{"formula": "FeCoPt2", "sg": "Pmmm", "xc": "r²SCAN", "D(E) averaged from about 0.2 eV below to about 0.2 eV above E_F [states/eV per atom]": 0.608, "mean Fermi speed [10⁵ m/s]": 4.507, "spin polarisation of the electronic states near the Fermi level [%]": -55.36, "largest local magnetic moment (spin contribution) [μ_B]": 3.255}
{"formula": "YbSi", "sg": "Cmcm", "xc": "WC", "remark": "doubtful: the average over energy may be far from the value at the Fermi level itself, and can even change the other way", "D(E) averaged from about 0.2 eV below to about 0.2 eV above E_F [states/eV per atom]": 2.870}
{"formula": "Nb3CoPd2Ge3", "sg": "Amm2", "xc": "r²SCAN", "D(E) averaged from about 0.2 eV below to about 0.2 eV above E_F [states/eV per atom]": 0.698}
{"formula": "HfTaC2", "sg": "R-3m", "xc": "LDA (VWN)", "D(E) averaged from about 0.2 eV below to about 0.2 eV above E_F [states/eV per atom]": 0.280, "mean Fermi speed [10⁵ m/s]": 7.396}
{"formula": "CrNi4", "sg": "I4/m", "xc": "DFT-LDA", "D(E) averaged from about 0.2 eV below to about 0.2 eV above E_F [states/eV per atom]": 1.223}
{"formula": "B2 CoAl", "sg": "Pm-3m", "case": "at 6 GPa", "xc": "MS2", "D(E) averaged from about 0.2 eV below to about 0.2 eV above E_F [states/eV per atom]": 0.300, "mean Fermi speed [10⁵ m/s]": 2.819}
{"formula": "GaSb", "sg": "I-4m2", "case": "0.5 GPa", "xc": "DFT-LDA", "D(E) averaged from about 0.2 eV below to about 0.2 eV above E_F [states/eV per atom]": 0.393, "mean Fermi speed [10⁵ m/s]": 11.88}
{"formula": "Ni2Pt", "sg": "Immm", "case": "keeping the Ru2Pt lattice", "xc": "GGA-PBEsol", "D(E) averaged from about 0.2 eV below to about 0.2 eV above E_F [states/eV per atom]": 1.755, "mean Fermi speed [10⁵ m/s]": 2.395, "spin polarisation of the electronic states near the Fermi level [%]": -76.11, "largest local magnetic moment (spin contribution) [μ_B]": 0.766, "direction-averaged ω_p [eV]": 5.817, "(ρλ)_avg over directions [10⁻¹⁶ Ω m²]": 5.533}
{"formula": "Hf2Au", "sg": "I4/mmm", "case": "biaxially strained by +0.75% in the (001) plane", "xc": "SCAN", "D(E) averaged from about 0.2 eV below to about 0.2 eV above E_F [states/eV per atom]": 0.362, "mean Fermi speed [10⁵ m/s]": 4.959}
{"formula": "TiAu", "sg": "Pm-3m", "case": "keeping the TiPd lattice", "xc": "r²SCAN", "D(E) averaged from about 0.2 eV below to about 0.2 eV above E_F [states/eV per atom]": 0.726, "mean Fermi speed [10⁵ m/s]": 3.699, "spin polarisation of the electronic states near the Fermi level [%]": 14.27, "largest local magnetic moment (spin contribution) [μ_B]": 0.783, "experimental value": "TiAu (Pmma): ordered moment 0.15 μB (for Ti, at 2 K, by neutron diffraction, on a polycrystal)"}
{"formula": "GaSn3", "sg": "Fm-3m", "case": "keeping the GaPb3 lattice", "xc": "WC", "remark": "doubtful", "D(E) averaged from about 0.2 eV below to about 0.2 eV above E_F [states/eV per atom]": 0.717, "mean Fermi speed [10⁵ m/s]": 8.587}
{"formula": "RhPd", "sg": "P4/mmm", "xc": "AM05", "D(E) averaged from about 0.2 eV below to about 0.2 eV above E_F [states/eV per atom]": 1.757, "mean Fermi speed [10⁵ m/s]": 3.567}
{"formula": "Au", "xc": "r²SCAN", "D(E) averaged from about 0.2 eV below to about 0.2 eV above E_F [states/eV per atom]": 0.272, "mean Fermi speed [10⁵ m/s]": 14.16, "Hill-averaged shear modulus G_H [GPa]": 18.38, "modulus of elasticity (Hill average) [GPa]": 53.06, "C11 [GPa]": 170.6, "C12 [GPa]": 148.9, "experimental value": "shear modulus 28 GPa (fcc, polycrystal), Young's modulus 78 GPa (isotropic), C11 186 GPa (single crystal, 298 K, adiabatic), C12 157 GPa (single crystal, 298 K, adiabatic)"}
{"formula": "TiTa", "sg": "R-3m", "xc": "r²SCAN+rVV10", "D(E) averaged from about 0.2 eV below to about 0.2 eV above E_F [states/eV per atom]": 1.348, "mean Fermi speed [10⁵ m/s]": 4.405}
{"formula": "SrAg2Ga", "sg": "R-3m", "xc": "GGA-PBE", "D(E) averaged from about 0.2 eV below to about 0.2 eV above E_F [states/eV per atom]": 0.501, "mean Fermi speed [10⁵ m/s]": 6.935}
{"formula": "CuZnO2", "sg": "P3m1", "xc": "r²SCAN", "D(E) averaged from about 0.2 eV below to about 0.2 eV above E_F [states/eV per atom]": 0.636, "mean Fermi speed [10⁵ m/s]": 2.248}